First-principles data

[DFT (PBEsol)] WVSiN [#25] (remark: without LO-TO splitting): top optical phonon = 562 cm⁻¹
[DFT (PBEsol)] Pd2AuIn4 [#12], applied [010]–[001] shear of +3% (remark: doubtful: the k-mesh, or the interpolation on it, may be too coarse; without LO-TO splitting): top optical phonon = 171 cm⁻¹
[DFT (r2SCAN)] Nb4Ir4Ga2BiSb [#82] (remark: without LO-TO splitting): top optical phonon = 254 cm⁻¹
[PET-OMAD-S (machine-learned potential)] HfNiP [#187], under biaxial strain of +1.2% in the (0001) plane (remark: without LO-TO splitting): top optical phonon = 421 cm⁻¹
[EAM (force field)] TaAg2Cu3 [#99], under an applied pressure of 4 GPa (remark: doubtful: it relaxed to a cell whose proportions differ from the given one's by over 8%; without LO-TO splitting): top optical phonon = 235 cm⁻¹
[DFT (r2SCAN)] silver aluminum oxide (AgAlO2) [#194], +2.25% [1-100] uniaxial strain (remark: without LO-TO splitting): top optical phonon = 798 cm⁻¹ [experimental value: unstrained AgAlO2 (3-layer polytype, R-3m): highest zone-centre phonon 711 cm⁻¹ (powder, Raman)]
[SOGGA] MgZrZn2 [#123] (remark: without LO-TO splitting): top optical phonon = 249 cm⁻¹
[DFT (PBEsol)] MnNiCu2 [#139] (remark: without LO-TO splitting): top optical phonon = 277 cm⁻¹